Computed values

AlZnSc2 (space group Pmma, orthorhombic)
functional: HSE06
theoretical energy band gap: 0.00 eV

GaInSc2O6 (space group P-3m1, trigonal), -3% uniaxial strain along [0001]
functional: RS-DDH
theoretical energy band gap: 4.11 eV

gamma-indium(II) selenide (space group R3m, rhombohedral), +3.38% shear strain between [1-100] and [11-20]
functional: GW (G₀W₀@r2SCAN)
theoretical energy band gap: 1.42 eV
expt.: unstrained InSe (γ, R3m): band gap 1.26 eV (single crystal, 300 K, direct)

NbTaAs2P2 (space group Cm, monoclinic)
functional: PBEsol
theoretical energy band gap: 0.00 eV

Bi2SrBaS5 (space group Cm, monoclinic), +1.2% shear strain between [100] and [010]
functional: DD-r2SCANH
theoretical energy band gap: 2.20 eV

AlGa3Sb2PN (space group Pm, monoclinic)
functional: PBEsol
theoretical energy band gap: 0.00 eV

MnPt (space group Pm-3m, cubic), on the lattice of NiMn
functional: LDA (VWN)
theoretical energy band gap: 0.00 eV
expt.: unstrained MnPt (P4/mmm): band gap 0 eV (metallic, no gap)

GaHfSe (space group P4/nmm, tetragonal)
functional: HSE06
theoretical energy band gap: 0.00 eV

L10 ZnPt (space group P4/mmm)
functional: BLYP
theoretical energy band gap: 0.00 eV

CdCaBaTe3 (space group Cmcm, orthorhombic)
functional: HSE06
theoretical energy band gap: 2.24 eV

SnSi2 (space group I41/amd, tetragonal), +1.6% biaxial strain in the (110) plane
functional: PBEsol
theoretical energy band gap: 0.00 eV

Zr3HfS8 (space group Pm, monoclinic)
functional: HSE06+D3(BJ)
theoretical energy band gap: 1.34 eV

ScLiC (space group F-43m, cubic), -1% uniaxial strain along [111]
functional: HSE06
theoretical energy band gap: 1.70 eV

MgV2O6 (space group C2/m), -0.8% biaxial strain in the (010) plane
functional: HSE06
theoretical energy band gap: 4.28 eV

Ca2CuN2 (space group I4/mmm)
functional: WC
theoretical energy band gap: 0.00 eV

Mo3Ta (space group Immm, orthorhombic), +1.5% shear strain between [010] and [001]
functional: HSE06
theoretical energy band gap: 0.00 eV

niobium indium carbide (space group R3m, rhombohedral)
functional: HSE06
theoretical energy band gap: 0.00 eV
expt.: Nb2InC (P63/mmc): band gap 0 eV (a metal, no gap)

PbFeRuZr (space group F-43m, cubic), on the lattice of ZrRuFeSn
functional: HLE17
theoretical energy band gap: 0.00 eV

InGa2AlP4 (space group R3m)
functional: HSE06
theoretical energy band gap: 1.90 eV

Ga5AlCo4Pt2 (space group I4/mmm, tetragonal)
functional: HSE12s
theoretical energy band gap: 0.00 eV

tin(IV) oxide (space group Pnma, orthorhombic), on the lattice of TiO2
functional: HSE06
theoretical energy band gap: 4.04 eV
expt.: unstrained SnO2 (rutile, P42/mnm): band gap 3.7 eV

ZnAuSrBa (space group R3m, rhombohedral)
functional: HSE06
theoretical energy band gap: 0.00 eV

anatase-type TaNO, -4.5% biaxial strain in the (001) plane, other dimensions held
functional: HSE06
theoretical energy band gap: 2.93 eV
expt.: unstrained TaNO (P21/c): band gap 2.5 eV

AlWMo2 (space group Fm-3m, cubic), on the lattice of Ti2WAl
functional: HSE06
theoretical energy band gap: 0.00 eV

SnTiS2Te2 (space group P3m1, trigonal)
functional: PBEsol+DMFT
theoretical energy band gap: 0.00 eV

ScGa2AlN4 (space group P-4m2), -2% biaxial strain in the (110) plane
functional: HSE06
theoretical energy band gap: 3.55 eV

Cd6SSe4Te (space group P3m1, trigonal)
functional: r2SCAN0
theoretical energy band gap: 1.74 eV

titanium disulphide (space group Pca21, orthorhombic)
functional: HSE06
theoretical energy band gap: 1.06 eV
expt.: TiS2 (P-3m1): band gap 0.3 eV (give or take 0.1, an indirect gap, at an unstated temperature, by angle-resolved photoemission, on a nearly stoichiometric sample)

Sn3Mg2S3Se2 (space group R-3m, rhombohedral)
functional: HSE06
theoretical energy band gap: 0.45 eV

Zn2SSe (space group P3m1, trigonal), at 1 GPa
functional: LDA
theoretical energy band gap: 1.63 eV

Ga3InN4 (space group R3m, rhombohedral)
functional: HSE06
theoretical energy band gap: 1.75 eV
expt.: In0.25Ga0.75N (alloy, wurtzite, P63mc): band gap 2.71 eV (film, spectroscopic ellipsometry)

Zr2N2O (space group I4/mmm, tetragonal), -0.8% biaxial strain in the (001) plane
functional: LDA
theoretical energy band gap: 1.59 eV